Computed values

With MACE-MPA-0 (machine-learned potential), we obtain for PbCoSO in Cmcm (remark: without LO-TO splitting) a highest-frequency Γ mode without LO–TO splitting of 323 cm^-1.

With PBEsol0, we obtain for ordered W0.5Mo0.5S2 in P-6m2 (external pressure of 3 GPa) a calculated lowest direct bandgap of 2.958 eV. In experiments on W0.5Mo0.5S2 (alloy, 2H, P63/mmc) at ambient pressure, the smallest direct gap is 1.94 eV (80 K, reflectance spectroscopy).